Calculated properties

GFN1-xTB (tight binding) predicts that a neutral W-on-Nb antisite in NbWS4 (P-6m2) (24-atom cell) has a density of states within about 0.4 eV of the Fermi level of 0.384 states/eV per atom.
r²SCAN+D3(BJ) predicts that Pb substituting for Ga in InGaSeTe (R3m) (14.3% Pb) has a lattice constant a of 4.127 Å, a lattice constant c of 24.67 Å, a mean distance from the doped site to its 4 nearest neighbours of 2.979 Å and a change in volume per atom of 1.868 %.
SevenNet-l3i5 (machine-learned potential) gives LiO₅SiTa (No. 15) a formation energy of -2.8 eV per atom.
PBEsol+D3(BJ) predicts that α-Sn (remark: doubtful) has a density of states within about 0.2 eV of the Fermi level of 0.094 states/eV per atom.
DFT (r2SCAN) predicts that a neutral P vacancy (site 1 of 3) in Ga5AlP3As3 (Pm) (24-atom cell, from the pure elements) has a formation energy of 3.5 eV.
DFT (r2SCAN) gives LuO₈Ta₂Y (No. 3) (remark: doubtful: it includes the strain energy of another functional's geometry) a formation energy of -3.6 eV per atom.
DFT (PBEsol) predicts that a neutral vacancy on the Al sublattice (V_Al) (site 4 of 8) in Al₈TaTi₃ (No. 44) (supercell size: 24 atoms) has a density of states within about 0.4 eV of the Fermi level of 0.506 states/eV per atom.
DFT-LDA predicts that a 2D sheet of Hf₂S₃Se₃Ti (No. 8) (1-layer slab) has an ionization energy of 5.8 eV.
HSE06@PBE gives a C-for-N substitution (C_N) (site 5 of 8) in GeN₄Si₂ (No. 6) (1/16 substitution) a calculated widest gap near the Fermi level of 2.634 eV, a calculated gap between filled and empty levels of 1.913 eV, a net spin moment of the cell of 1 μB and a largest spin moment on one atom of 0.224 μB.
r²SCAN+SOC gives N₂TaW (No. 187) a calculated band gap of 0.0 eV.
DFT (PBEsol) gives the (001) surface of MnS (Fm-3m) (12.4 Å film) (remark: not the ground state; doubtful: the reference from which the result counts may be unsound) a surface energy of 0.5 J/m².
DFT (PBEsol) gives a (110) film of SrS (about 8 Å thick) a lattice constant a of 4.226 Å, a lattice constant b of 5.976 Å, a mean distance to the nearest neighbour of 2.864 Å and a height between the outermost atoms of 6.252 Å.
DFT (PBEsol) gives HgSr(1 1 0) surface (No. 221) (film thickness 14.2 Å) (remark: doubtful) a density of states within about 0.2 eV of the Fermi level of 0.714 states/eV per atom.
r²SCAN+rVV10 gives B₄Cr(1 1 0) surface (No. 71) (film thickness 4.8 Å) (remark: doubtful) a work function of 5.3 eV.
PET-OMAD-S (machine-learned potential) predicts that a neutral vacancy on the Zr sublattice (V_Zr) (site 1 of 2) in C₄NbZr₃ (No. 166) (relative to the pure elements, supercell of 32 atoms) has a formation energy of 8.5 eV.
DFT (PBEsol) predicts that neutral antisite In on the Sb sublattice (In_Sb) (site 3 of 5) in Al₄As₃In₄Sb₅ (No. 8) (supercell size: 48 atoms) (remark: doubtful: the moment doesn't fit the electron count, so bands are partly filled on this k-mesh) has a calculated gap between filled and empty levels of 0.000 eV.
optB86b-vdW gives a Te-for-S substitution (Te_S) (next to 3 Ta) in MoS₄Ta (No. 187) (1/16 substitution) a density of states within about 0.4 eV of the Fermi level of 0.322 states/eV per atom.
DFT (r2SCAN) gives a Te-for-As substitution (Te_As) (next to 4 Ga) in AsGaInP (No. 160) (1/8 substitution) (remark: doubtful) a substitution energy of 0.9 eV.
DFT (PBEsol) gives a Cd-for-In substitution (Cd_In) in AlAs₃GaIn (No. 25) (1/4 substitution) (remark: doubtful) a net spin moment of the cell of 0.112 μB and a largest spin moment on one atom of 0.023 μB.
HSE03 predicts that a slab model of the (001) surface of NY (≈7-Å-thick layer) has an electron affinity of 2.6 eV.
DFT (r2SCAN) predicts that Hf₂Pd (No. 139) has a density of states within about 0.4 eV of the Fermi level of 0.625 states/eV per atom.
revPBE predicts that LaSn₂(1 0 0) surface (No. 65) (film thickness 6.8 Å) has a density of states within about 0.2 eV of the Fermi level of 0.899 states/eV per atom.
vdW-DF-C09 predicts that ClNaO₃(0 0 1) surface (No. 11) (film thickness 6.2 Å) has a surface energy of 0.3 J/m².
DFT (PBEsol) predicts that Hf₃O₈V (No. 12) has a largest spin moment on one atom of 0.809 μB.
DFT (PBE) predicts that a neutral vacancy on the Ni sublattice (V_Ni) in L12 InNi₃ (supercell size: 32 atoms) has a density of states within about 0.4 eV of the Fermi level of 1.022 states/eV per atom, a spin polarisation near the Fermi level of -31.21 %, a net spin moment of the cell of 5.157 μB and a largest spin moment on one atom of 0.329 μB.
DFT (r2SCAN) gives CMo₃N₃Ti (No. 156) a density of states within about 0.4 eV of the Fermi level of 0.436 states/eV per atom.
PBEsol+D3(BJ) predicts that a neutral vacancy on the P sublattice (V_P) in B₃PSb₂ (No. 156) (54-atom supercell under +1% (0001) biaxial strain ({111} of the parent cubic lattice)) (remark: doubtful: the moment doesn't fit the electron count, so bands are partly filled on this k-mesh) has a net spin moment of the cell of 0.778 μB and a largest spin moment on one atom of 0.090 μB.
DFT (PBE) gives Ag₂AlIn (No. 25) (remark: doubtful) an energy of mixing from AgAl and AgIn in the P-6m2 structure of 31.92 meV/atom.
DFT-LDA gives the (010) surface of In2GaP2As (Imm2) (12.2 Å film) a calculated smallest direct gap of 0.879 eV.
rev-vdW-DF2 predicts that a C-for-S substitution (C_S) in Hf₂SSeSi₂ (No. 99) (1/4 substitution) (remark: doubtful: it includes the strain energy of another functional's geometry) has a substitution energy of 3.8 eV.
DFT-LDA gives B27 SiTi(0 0 1) surface (film thickness 10.0 Å) a work function of 4.3 eV.
PBE0@PBE predicts that Ag₃PS₄(1 0 0) surface (No. 31) (film thickness 7.5 Å) has a calculated smallest direct gap of 3.982 eV. When bulk Ag3PS4 (Pmn21) is measured, the band gap is 2.43 eV (powder, diffuse reflectance).